Compound	Symmetry	System	Functional	Remark	Result	expt.
BaCaTi2O6	P4/mmm	-	PBE	doubtful	direction-averaged hole mass mh (harmonic mean) 1.232 mₑ	-
Be3ZnO3Se	Pm	+1.5% uniaxial strain along [100]	PBE	-	mean atomic volume 11.4 A^3/atom	-
rhombohedral CsTlPtCl3Br3	R3m	-	LDA	-	Voigt–Reuss–Hill shear modulus 11.88 GPa; VRH Young's modulus 30.52 GPa; second-order elastic constant C11 42.12 GPa; second-order elastic constant C12 16.68 GPa; second-order elastic constant C13 12.72 GPa	-
monoclinic Ge4OS3	Pm	under uniaxial strain of -2.4% in the [010] direction	GW (G₀W₀@PBE)	-	theoretical VBM–CBM gap 1.25 eV	-
orthorhombic Ba2ZrTiSe6	Pmm2	-	r2SCAN	doubtful	D(E) averaged from about 0.2 eV below to about 0.2 eV above EF 0.060 states/eV per atom	-
cubic AlF3	Pm-3m	ε_biax = -2% in the (001) plane	PET-MAD-S 1.6 (machine-learned potential)	-	strain energy 10.64 meV per atom; mean in-plane stress (negative in compression) -7.669 GPa	-
Mg2SnGeO6	R3	-	rigid-ion Morse (force field)	-	compression modulus 203 GPa	-
Mg3N2O8	P21/c	-1% uniaxial strain along [001]	PBE+D3	-	CBM effective mass 0.50 mₑ	-
NaInO2	R-3m	+0.8% biaxial strain in the (0001) plane	revPBE+D3	doubtful	direction-averaged hole mass mh (harmonic mean) 2.401 mₑ	-
fcc Co	-	ε_biax = -2.4% in the (001) plane	PBEsol	-	D(E) averaged from about 0.2 eV below to about 0.2 eV above EF 1.143 states/eV per atom; average vF 3.685 10⁵ m/s; spin polarization near EF -72.31 %; largest on-site spin moment 1.594 μB; strain energy 11.29 meV per atom; mean in-plane stress (negative in compression) -7.684 GPa	Co (cubic close-packed (fcc), nanocrystalline, Fm-3m): ordered moment 1.8 μB (film, 21.6 nm, for Co, 300 K, SQUID magnetometry)
LaAg2	P6/mmm	-	AM05	-	mean atomic volume 23.4 A^3/atom	-
Zn3AsSb	Pm-3m	-	AM05	-	mean atomic volume 21.7 A^3/atom	-
monoclinic HfTi3O8	C2/m	under uniaxial strain of +0.75% in the [001] direction	r2SCAN	-	mean atomic volume 10.9 A^3/atom	-
orthorhombic W3MoS8	Pmm2	-	GFN1-xTB (tight binding)	-	direction-averaged hole mass mh (harmonic mean) 0.754 mₑ	-
monoclinic Al4PAs3	Cm	ε_biax = -0.75% in the (001) plane	MACE-MPA-0+D3(BJ) (machine-learned potential)	-	strain energy 0.928 meV per atom; mean in-plane stress (negative in compression) -0.900 GPa	-
Sn3Si7	R3m	+3% uniaxial strain along [11-20]	PBEsol	-	average Poisson strain -0.809 %	-
trigonal WMo2	P-3m1	-	EAM (force field)	-	mean atomic volume 15.8 A^3/atom	-
trigonal HfZrNbN3	P3m1	under uniaxial strain of +3% in the [0001] direction	PET-OMAD-S (machine-learned potential)	-	strain energy 7.352 meV per atom; uniaxial stress (+ tensile, − compressive) 6.582 GPa	-
cubic Li8S3O	Pm-3m	+2.25% (001) biaxial strain, out-of-plane dimension fixed	PBE	-	average nearest-neighbor distance 2.303 angstrom; d_min(S–first shell) 2.449 angstrom; longest center-to-vertex distance in the S coordination polyhedron 2.457 angstrom	-
orthorhombic TiMo	Cmmm	under uniaxial strain of -0.8% in the [010] direction	SevenNet-l3i5 (machine-learned potential)	without LO-TO splitting	highest Γ-point phonon frequency 225 cm-1	-
NbGa3	I4/mmm	-	MACE-MPA-0 (machine-learned potential)	without LO-TO splitting	highest Γ-point phonon frequency 230 cm-1	-
Cu2SnS3	Cc	+2% biaxial strain in the (001) plane	PBEsol	-	mean atomic volume 20.1 A^3/atom	unstrained Cu2SnS3 (Cc): volume 20.06 Å³/atom (293 K, diffraction)
In2GaAlSe6	R3	+2.25% uniaxial strain along [0001], other dimensions held	PBEsol	doubtful	D(E) averaged from about 0.2 eV below to about 0.2 eV above EF 0.016 states/eV per atom	-
orthorhombic HfZrO4	Pmmn	-	PBEsol	-	theoretical VBM–CBM gap 4.14 eV	-
Ba2LaPO6	Fm-3m	-	PBEsol	-	ΔHf -2.86 eV per atom	-
PtSSe	-	2D form, lattice fixed to that of SnSSe	rSCAN	-	theoretical direct band gap 1.559 eV	-
orthorhombic MnIrSi	Pnma	-	MACE-MPA-0 (machine-learned potential)	-	mean atomic volume 14.0 A^3/atom	-
weberite-type Y3TaO7	C222_1	ε_biax = -3% in the (001) plane	PBEsol	-	direction-averaged hole mass mh (harmonic mean) 1.808 mₑ; strain energy 17.32 meV per atom; mean in-plane stress (negative in compression) -7.287 GPa	-
cubic LiRh2As	Fm-3m	-	PBEsol	-	lowest zone-center optical phonon frequency (negative if imaginary) 175.4 cm-1	-
SnSi7C8	P3m1	+4.5% shear strain between [0001] and [1-100]	GFN1-xTB (tight binding)	-	theoretical VBM–CBM gap 1.89 eV	-
tetragonal La2NiTi3O10	I-4m2	ε_biax = -1.5% in the (110) plane	PBEsol	-	D(E) averaged from about 0.4 eV below to about 0.4 eV above EF 0.165 states/eV per atom; strain energy 4.970 meV per atom; mean in-plane stress (negative in compression) -4.282 GPa	-
Mg2GeSiN4	Pc	-2% uniaxial strain along [100]	HSE06@PBE	-	theoretical direct band gap 5.127 eV	-